Simulation summary

We ran r2SCAN0 on beryllium carbonate (BeCO₃) in P3₁21 and found that its volume per atom is 8.5 Å³/atom.
We ran DFT (r2SCAN) on Sr₂LaTaO₆ in P2₁/c and found that its volume per atom is 15.1 Å³/atom.
We ran r2SCAN+rVV10 on NbMoTe in P4/nmm and found that its volume per atom is 20.7 Å³/atom.
When 4H-SrMnO3 in P63/mmc is calculated with derived from a Pourbaix diagram (r2SCAN+rVV10, with tabulated energies of ions and oxides), the highest energy above the Pourbaix hull per Mn atom at pH 14 for potentials from 0.6 to 1.5 V is 0.62 eV.